First-principles data

argyrodite Ag8GeS6 by rVV10 (remark: it relaxed far from the starting structure) -> unit-cell edge length a 15.416 Å, unit-cell parameter b 7.561 Å, lattice constant c 10.732 Å; vs lab value: a = 15.147, b = 7.47, c = 10.585 Å (298 K, powder XRD, on the paper's own axes)
BaTi4O9 in Pmmn by revPBE+D3 -> unit-cell edge length a 3.796 Å, unit-cell parameter b 14.569 Å, lattice constant c 6.326 Å; vs lab value: a = 3.794, b = 14.527, c = 6.293 Å (on the paper's own axes)
C14 NbMn2 by r²SCAN+D4 -> unit-cell edge length a 5.012 Å, lattice constant c 8.024 Å; vs lab value: a = 4.87, c = 7.97 Å (C14)
CrB-type PrNi by DFT (r2SCAN) -> unit-cell edge length a 3.848 Å, unit-cell parameter b 10.688 Å, lattice constant c 4.313 Å; vs lab value: a = 3.831, b = 10.543, c = 4.369 Å (diffraction, on the paper's own axes)